Computed values

PbGe7 (P-4m2); DFT (PBEsol); density of states within about 0.2 eV of the Fermi level 0.093 states/eV per atom; shear modulus (Hill average) 32.71 GPa; Young's modulus (Hill average) 82.60 GPa; elastic constant C11 102.2 GPa; elastic constant C12 32.57 GPa; elastic constant C13 40.55 GPa
rocksalt tantalum carbide (Fm-3m); DFT (LDA); density of states within about 0.2 eV of the Fermi level 0.318 states/eV per atom; mean Fermi velocity 9.382 10⁵ m/s; Drude plasma energy (mean over directions) 8.162 eV; resistivity times mean free path, ρλ (mean over directions) 7.031 10⁻¹⁶ Ω m² [experiment: plasma energy = 7.9 eV (fit to optical phase data)]
BaAl4GeSi2 (P4/mmm); optB88-vdW; density of states within about 0.2 eV of the Fermi level 0.430 states/eV per atom
Sc3GeO (Pm-3m), on the lattice of Sc3SnO; DFT (r2SCAN); density of states within about 0.2 eV of the Fermi level 0.995 states/eV per atom; Drude plasma energy (mean over directions) 4.465 eV; resistivity times mean free path, ρλ (mean over directions) 9.150 10⁻¹⁶ Ω m²